Computed values

Compound & Space group & System & Theory & Result & observed \\
\hline
ordered W$_{0.25}$Mo$_{0.75}$S$_2$ & Pmm2, orthorhombic & - & PET-OMat-S+D3(BJ) (machine-learned potential) & bulk modulus K 60 GPa & - \\
diopside (CaMgSi2O6) & C2/c & - & DFT (PBEsol) & V/N 11.0 Å³ per atom & volume = 10.97 Å³/atom (diffraction) \\
cubic perovskite PbSnO$_3$ & - & on the lattice of BaSnO3 & SCAN & calculated bandgap energy 1.56 eV & unstrained PbSnO3 (Fd-3m): band gap = 2.8 eV (powder, UV-vis diffuse reflectance) \\
ordered W$_{0.75}$Mo$_{0.25}$Se$_{0.75}$Te$_{1.25}$ & Pm, monoclinic & - & r2SCAN+D3(BJ) & lattice constant a 6.178 Å; length of lattice vector b 3.403 Å; unit-cell parameter c 13.84 Å; crystal density 8.708 g/cm³; mean nearest-neighbour (NN) spacing 2.629 Å; cell angle beta (conventional cell) 93.89 ° & - \\